PET-OMat-S (machine-learned potential) run on CoAgAl (P3m1) finished: average volume per atom = 15 A^3/atom
r2SCAN run on rhombohedral LaAlO3 finished: average volume per atom = 11 A^3/atom; vs experiment: volume 10.85 Å³/atom (diffraction)
MACE-MPA-0+D3(BJ) (machine-learned potential) run on C16H10ZnN4S4 (C2), +1% biaxial strain in the (010) plane finished: average volume per atom = 12 A^3/atom
HISS run on U2PdC2 (I4/mmm) (remark: doubtful) finished: average volume per atom = 17 A^3/atom